Calculated properties

r2SCAN gives ZrRuFeGe in F-43m a calculated band gap of 0.4 eV. LDA gives K₂ScRuO₆ in #225 a calculated band gap of 0.0 eV. HSE06 predicts that Zr<sub>2</sub>CoNi in P2<sub>1</sub>/m (under 8 GPa pressure) has a calculated band gap of 0.0 eV. HSE06 predicts that PdSbAs in Pmn2<sub>1</sub> (+1.6% (001) biaxial strain) has a calculated band gap of 0.0 eV. Experimentally, AgIO3 (Pca21) has a band gap of 3.4 eV (approximate value). AM05 predicts that AgIO<sub>3</sub> in R3m has a calculated band gap of 1.9 eV. HISS predicts that RbCdIrBr<sub>4</sub>Cl<sub>2</sub> in C2 has a calculated band gap of 4.2 eV. In experiments on SnO2 (P42/mnm), the band gap is 3.7 eV (rutile). GW (G₀W₀@PBEsol) predicts that rutile SnO2 in P42/mnm has a calculated band gap of 2.7 eV. HSE06 predicts that Mg<sub>3</sub>Ca in Pm-3m has a calculated band gap of 0.0 eV. rMS-RPBEl predicts that IrAl in Pm has a calculated band gap of 0.0 eV. HSE06 gives B<sub>3</sub>AsPSb in Cm a calculated band gap of 1.3 eV. HSE06 predicts that HfSi<sub>5</sub>C<sub>6</sub> in R3 (-3% (0001) biaxial strain) has a calculated band gap of 2.3 eV. When unstrained RuO2 (P42/mnm) is measured, the band gap is 0 eV (a metal, no gap). optB88-vdW gives RuO<sub>2</sub> in P4<sub>2</sub>/mnm (+3% biaxial strain in (110), no Poisson relaxation) a calculated band gap of 0.0 eV. Experimentally, unstrained PtSi (B31, Pnma) has a band gap of 0 eV (a metal, no gap). HSE06 gives MnP-type PtSi (ε_[001] = -1%, uniaxial) a calculated band gap of 0.0 eV. LDA gives Al<sub>2</sub>PAs in Pmc2<sub>1</sub> a calculated band gap of 1.6 eV. When InPO4 (orthorhombic, Cmcm) is measured, the band gap is 4.5 eV. PBEsol gives InPO4 in I-4 a calculated band gap of 3.4 eV. r2SCAN predicts that In3Al2Sb2As3 in R3m (-1% uniaxial strain along [1-100]) has a calculated band gap of 0.0 eV.